With HSE06+D3, we obtain for ordered In<sub>0.375</sub>Ga<sub>0.625</sub>Se<sub>0.625</sub>S<sub>0.375</sub> in P3m1, no. 156 (at 0.5 GPa) a unit-cell parameter a of 3.785 Å, a lattice constant c of 32.41 Å, a crystallographic density D<sub>x</sub> of 4.891 g/cc, an average nearest-neighbor distance of 2.474 Å, a d<sub>min</sub>(S–first shell) of 2.388 Å and a longest S bond length in the first coordination shell of 2.493 Å.

Experiment gives SiS2 (orthorhombic, Ibam) a density of 2.04 g/cm³. With DFT (r2SCAN), we obtain for HP2-SiS<sub>2</sub> in P2<sub>1</sub>/c, no. 14 a unit-cell parameter a of 7.379 Å, a b-axis lattice constant of 7.518 Å, a lattice constant c of 15.06 Å, a crystallographic density D<sub>x</sub> of 2.248 g/cc, an average nearest-neighbor distance of 2.136 Å and a β angle of the conventional unit cell of 101.9 °.

Calculations on ordered W<sub>0.75</sub>Mo<sub>0.25</sub>O<sub>3</sub> in I4mm, no. 107 with DFT (r2SCAN) yield a unit-cell parameter a of 7.511 Å, a lattice constant c of 7.964 Å, a crystallographic density D<sub>x</sub> of 6.206 g/cc and a longest Mo bond length in the first coordination shell of 1.895 Å.

With rev-vdW-DF2, we obtain for SnVMoS<sub>6</sub> in P3m1, no. 156 a unit-cell parameter a of 3.406 Å, a lattice constant c of 17.21 Å, a crystallographic density D<sub>x</sub> of 4.399 g/cc, an average nearest-neighbor distance of 2.457 Å, a d<sub>min</sub>(Mo–first shell) of 2.455 Å and a longest Mo bond length in the first coordination shell of 2.456 Å.

With DFT (r2SCAN), we obtain for Al<sub>2</sub>Ti<sub>2</sub>O<sub>7</sub> in C2/c, no. 15 (uniaxially strained by +2.25% along [001]) a unit-cell parameter a of 7.049 Å, a b-axis lattice constant of 7.791 Å, a lattice constant c of 10.50 Å, a crystallographic density D<sub>x</sub> of 3.250 g/cc, an average nearest-neighbor distance of 1.789 Å and a d<sub>min</sub>(O–first shell) of 1.760 Å.

Calculations on ZnGa<sub>3</sub> in P4/mmm, no. 123 (uniaxially strained by +1% along [110]) with DFT (r2SCAN) yield a unit-cell parameter a of 2.762 Å, a lattice constant c of 8.912 Å, a crystallographic density D<sub>x</sub> of 6.705 g/cc, an average nearest-neighbor distance of 2.762 Å, a d<sub>min</sub>(Zn–first shell) of 2.762 Å and a longest Zn bond length in the first coordination shell of 2.858 Å.

With DFT (r2SCAN), we obtain for CdZn<sub>2</sub>SSe<sub>2</sub> in Imm2, no. 44 a unit-cell parameter a of 4.049 Å, a b-axis lattice constant of 12.10 Å, a lattice constant c of 5.768 Å, a crystallographic density D<sub>x</sub> of 5.090 g/cc and an average nearest-neighbor distance of 2.410 Å.

With hybrid DFT (HSE06), we obtain for Sn4Hg2S3Te3 in Pm (at 1 GPa) a unit-cell parameter a of 7.512 Å, a b-axis lattice constant of 4.344 Å, a lattice constant c of 10.97 Å, a crystallographic density D<sub>x</sub> of 6.451 g/cc, an average nearest-neighbor distance of 2.699 Å and a d<sub>min</sub>(Hg–first shell) of 2.505 Å.

Experimentally, RbMnAs (P4/nmm) has a = 4.4, c = 8.064 Å (diffraction). Calculations on RbMnAs in P4/nmm, no. 129 with rev-vdW-DF2 (remark: doubtful: this method may have relaxed the cell to another structure than the given one) yield a unit-cell parameter a of 4.101 Å, a lattice constant c of 10.93 Å, a crystallographic density D<sub>x</sub> of 3.891 g/cc and an average nearest-neighbor distance of 2.796 Å.

With hybrid DFT (HSE06), we obtain for NaNbWO6 in P-421m (-1% biaxial strain in the (001) plane) a unit-cell parameter a of 4.691 Å, a lattice constant c of 10.07 Å, a crystallographic density D<sub>x</sub> of 5.934 g/cc, an average nearest-neighbor distance of 1.896 Å, a d<sub>min</sub>(Nb–first shell) of 1.886 Å and a longest Nb bond length in the first coordination shell of 2.054 Å.

Calculations on Cs<sub>2</sub>AuH<sub>5</sub> in I4mm, no. 107 (-3% (001) biaxial strain) with hybrid DFT (HSE06) yield a unit-cell parameter a of 6.126 Å, a lattice constant c of 9.726 Å, a crystallographic density D<sub>x</sub> of 4.256 g/cc, an average nearest-neighbor distance of 2.037 Å, a d<sub>min</sub>(Cs–first shell) of 3.088 Å and a longest Cs bond length in the first coordination shell of 3.340 Å.

With DFT-PBEsol, we obtain for LaAlB<sub>2</sub>O<sub>6</sub> in R-3, no. 148 a unit-cell parameter a of 4.798 Å, a lattice constant c of 15.76 Å, a crystallographic density D<sub>x</sub> of 4.495 g/cc and an average nearest-neighbor distance of 1.540 Å.

With r2SCAN+rVV10, we obtain for PdSBr in C2/m, no. 12 (+3% (001) biaxial strain) a unit-cell parameter a of 13.29 Å, a b-axis lattice constant of 3.540 Å, a lattice constant c of 7.211 Å, a crystallographic density D<sub>x</sub> of 5.114 g/cc, an average nearest-neighbor distance of 2.303 Å and a d<sub>min</sub>(Br–first shell) of 2.507 Å.

Calculations on H<sub>3</sub>Se<sub>2</sub> in P1, no. 1 (at 1 GPa) with HSE06+D3 yield a unit-cell parameter a of 4.204 Å, a b-axis lattice constant of 5.483 Å, a lattice constant c of 7.516 Å, a crystallographic density D<sub>x</sub> of 3.224 g/cc, an average nearest-neighbor distance of 1.475 Å and a d<sub>min</sub>(Se–first shell) of 1.466 Å.

With r2SCAN+D3(BJ), we obtain for HfPt<sub>2</sub>Se<sub>4</sub>Te<sub>2</sub> in Cm, no. 8 (+1% (001) biaxial strain) a unit-cell parameter a of 19.28 Å, a b-axis lattice constant of 3.843 Å, a lattice constant c of 5.968 Å, a crystallographic density D<sub>x</sub> of 8.561 g/cc, an average nearest-neighbor distance of 2.588 Å and a d<sub>min</sub>(Te–first shell) of 2.632 Å.

When MnB (Pnma) is measured, a = 5.56, b = 2.977, c = 4.145 Å (diffraction, on the paper's own axes). When unstrained MnB (orthorhombic, Pnma) is measured, the density is 6.45 g/cm³. Calculations on FeB-type MnB (uniaxially strained by -0.75% along [010]) with DFT-PBEsol yield a unit-cell parameter a of 5.376 Å, a b-axis lattice constant of 2.940 Å, a lattice constant c of 4.076 Å, a crystallographic density D<sub>x</sub> of 6.779 g/cc, an average nearest-neighbor distance of 1.963 Å and a d<sub>min</sub>(B–first shell) of 1.791 Å.